With EAM (force field), we obtain for alpha-Ti (P63/mmc) a C$_{44}$ of 52.42 GPa, a Hill-averaged Poisson ratio of 0.309, a polycrystalline longitudinal sound velocity of 6.267 km/s, a v$_t$ (polycrystal) of 3.297 km/s and a Debye temperature from elastic constants of 421.4 K. In experiments on Ti (P63/mmc), the C44 is 46.7 GPa (hcp), the Poisson's ratio is 0.34 (>99% pure), the longitudinal speed of sound is 6100 m/s, or 6.1 km/s (298 K), the transverse speed of sound is 3.19 km/s and the Debye temperature is 420 K (α, calorimetric).

Calculations on LiNiRhO$_4$ (Imma, no. 74) with PBE+U yield a formation energy from the elements of -1.45 eV atom⁻¹.

Calculations on Ga$_2$NP (P$\bar{4}$m2, no. 115) with PET-OMat-S (machine-learned potential) yield a C$_{44}$ of 82.84 GPa.

Calculations on KSnP (P6$_3$mc, no. 186) with r2SCAN yield a harmonic mean of the directional hole effective masses of 0.453 m₀, an isotropic shear modulus μ (Hill approximation) of 21.14 GPa, a Hill-averaged Young's modulus of 52.02 GPa, a C$_{11}$ of 70.51 GPa and a C$_{12}$ of 20.69 GPa.

With PBE, we obtain for Ru3Ir2Co (P-3m1) (-0.75% uniaxial strain along [0001]) a N(E) within ~0.2 eV of E$_F$ of 1.062 states/eV per atom, a DOS spin polarization near E$_F$ of -7.40 % and a maximum local spin moment of 1.244 μ_B.

With PET-OMat-S (machine-learned potential), we obtain for B$_2$Al$_3$N$_5$ (R3m, no. 160) a cell volume per atom of 8.8 Å³ per atom.

Calculations on rutile GeO$_2$ (P4$_2$/mnm, no. 136) with rSCAN yield a calculated E$_g$ of 1.73 eV. Measurements on it find a band gap of 4.68 eV (rutile, 10 K, optical absorption).

Calculations on Ba$_4$PdO$_6$ (R$\bar{3}$c, no. 167) (+0.8% biaxial strain in the (10-10) plane) with r2SCAN yield a cell volume per atom of 17.6 Å³ per atom.

Calculations on zinc-blende HfN with PBE yield a N(E) within ~0.2 eV of E$_F$ of 0.317 states/eV per atom.

With PBEsol, we obtain for ordered Hf$_{0.5}$Zr$_{0.5}$O$_2$ (Cmmm, no. 65) a lowest zone-centre optic mode frequency (negative when imaginary) of 109.8 cm⁻¹.

Calculations on alpha-GeTe (R3m) with PBE yield a calculated E$_g$ of 0.39 eV. Measurements on it find a band gap of 0.6 eV (distorted rock salt).

With GFN1-xTB (tight binding), we obtain for NbW$_3$Se$_8$ (Pmm2, no. 25) a compression modulus of 53 GPa.

With AM05, we obtain for Cr$_2$SbTe (P$\bar{6}$m2, no. 187) (-2.4% biaxial strain in the (0001) plane) a cell volume per atom of 19.3 Å³ per atom.

With SCAN, we obtain for InGaNSb (Pm) a N(E) within ~0.2 eV of E$_F$ of 0.198 states/eV per atom.

With PBEsol, we obtain for Pb6PAs3 (R-3m) a lattice parameter a of 9.600 Å, a c-axis lattice parameter of 12.10 Å, a density ρ of 7.733 g/cm^3, an average nearest-neighbor distance of 2.928 Å, a shortest As nearest-neighbour distance of 2.989 Å and a maximum distance from As to its first-shell neighbors of 2.992 Å.

Calculations on Li$_6$NbAsO$_8$ (P2, no. 3) (+3% uniaxial strain along [010]) with PBEsol (remark: doubtful) yield a harmonic mean of the directional hole effective masses of 1.967 m₀.

Calculations on ordered Zr$_{0.5}$Ti$_{0.5}$O$_2$ (Cmmm, no. 65) with PBEsol (remark: doubtful) yield a CBM effective mass of 0.91 m₀.

Calculations on lonsdaleite (C) (P6$_3$/mmc, no. 194) (-2% biaxial strain in the (0001) plane) with PBEsol yield a harmonic mean of the directional hole effective masses of 0.451 m₀ and a ⟨σ$_∥$⟩ (tension positive) of -29.27 GPa. Measurements on unstrained C (diamond, Fd-3m) find a hole mass of 0.75 m_e (300 K, density-of-states).

Calculations on NaMnAs (P4/nmm, no. 129) with HSE06 yield a calculated E$_g$ of 1.52 eV.

With SevenNet-l3i5 (machine-learned potential), we obtain for HgBa$_2$FeO$_4$ (P4/mmm, no. 123) (remark: doubtful: it relaxed to a cell whose proportions differ from the given one's by over 8%) a cell volume per atom of 18.3 Å³ per atom.

With MACE-MPA-0 (machine-learned potential), we obtain for B$_3$Sb$_2$As (Imm2, no. 44) (+1.5% biaxial strain in the (001) plane, other dimensions held) a strain-induced change in total energy of 5.798 meV atom⁻¹ and a ⟨σ$_∥$⟩ (tension positive) of 3.538 GPa.

With PET-OMAD-S (machine-learned potential), we obtain for 21R-SiC (R3m) an energy per atom referenced to form 1 in space group P63mc of -0.61 meV atom⁻¹.

With LDA, we obtain for YIn5N6 (P-3m1) a lowest zone-centre optic mode frequency (negative when imaginary) of 64.18 cm⁻¹.

With PET-OMat-S (machine-learned potential), we obtain for Ga$_5$BAs$_6$ (P3m1, no. 156) an isotropic shear modulus μ (Hill approximation) of 40.73 GPa, a Hill-averaged Young's modulus of 101.2 GPa, a C$_{11}$ of 121.4 GPa, a C$_{12}$ of 39.92 GPa, a C$_{13}$ of 30.64 GPa and a C$_{33}$ of 145.4 GPa.

With PBE+D3(BJ), we obtain for CuSbPCl (P3m1, no. 156) (-1.5% biaxial strain in the (0001) plane) a calculated E$_g$ (direct) of 0.762 eV.

Calculations on ZrWO$_5$ (I4mm, no. 107) with SevenNet-l3i5 (machine-learned potential) yield a cell volume per atom of 20.4 Å³ per atom.

Calculations on AgTlTe (Pnma, no. 62) with r2SCAN+SOC yield a CBM effective mass of 0.26 m₀.

Calculations on Ba$_3$SrZr$_2$Nb$_2$O$_{12}$ (I4mm, no. 107) with SevenNet-0 (machine-learned potential) yield a lowest zone-centre optic mode frequency (negative when imaginary) of -76.88 cm⁻¹.

Calculations on GdCr$_4$Ga$_2$ (P4$_2$/mnm, no. 136) with PBE+U yield a formation energy from the elements of 0.10 eV atom⁻¹.

Calculations on montroydite (HgO) (Pnma, no. 62) (+0.75% shear strain between [001] and [100]) with r2SCAN+D3(BJ) yield a harmonic mean of the directional hole effective masses of 1.256 m₀, a strain-induced change in total energy of 0.041 meV atom⁻¹ and a shearing stress of 0.087 GPa.

With PBEsol, we obtain for Nb2TiVO8 (Cm) (-0.8% biaxial strain in the (001) plane) a lattice parameter a of 12.13 Å, a length of lattice vector b of 3.869 Å, a c-axis lattice parameter of 6.603 Å, a density ρ of 4.613 g/cm^3, an average nearest-neighbor distance of 1.886 Å and a shortest V nearest-neighbour distance of 1.849 Å.

With PET-OMAD-S (machine-learned potential), we obtain for In2GaAl2Sb5 (Cm) a cell volume per atom of 31.0 Å³ per atom.